Computed values

[DFT (LDA)] SrCuAs (space group P6_3/mmc), (11-20) surface plane, t_film = 8.4 Å: calculated band gap = 0.46 eV
[DFT (r2SCAN)] La2CN3Cl (space group Cmmm), neutral vacancy on the chlorine sublattice (V_Cl), simulation box of 28 atoms: net spin moment of the cell = 1 μB, largest spin moment on one atom = 0.026 μB
[SevenNet-l3i5 (machine-learned potential)] Cd3AlGa2Bi3Te3 (space group Cm): energy of formation = -0.21 eV/atom
[hybrid DFT (HSE06)] LaYGa2 (space group P4/mmm), mercury incorporated on the gallium sublattice (Hg_Ga), site fraction 1/16: density of states within about 0.4 eV of the Fermi level = 0.425 states/eV per atom
[DFT (r2SCAN)] CuSnBi (space group F-43m), antimony incorporated on the tin sublattice (Sb_Sn), site fraction 1/8: lattice constant a = 6.635 Å, mean distance from the doped site to its 4 nearest neighbours = 2.843 Å, change in volume per atom = 0.328 %
[DFT (LDA)] barium titanium selenide (space group P3m1): calculated widest gap near the Fermi level = 0.445 eV, calculated gap between filled and empty levels = 0.445 eV; vs lab value: BaTiSe3 (P31c): band gap = 0.2 eV (lowest absorption edge in polarised infrared transmission)
[hybrid DFT (HSE06)] WMoS2Se2 (space group Pmn2_1), gallium incorporated on the tungsten sublattice (Ga_W), site fraction 1/4 (remark: doubtful: it includes the strain energy of another functional's geometry): substitution energy = 4.63 eV
[DFT (r2SCAN)] GdSnO (space group P4/nmm), neutral O vacancy, 24-atom cell: spin polarisation near the Fermi level = 13.18 %, largest spin moment on one atom = 6.823 μB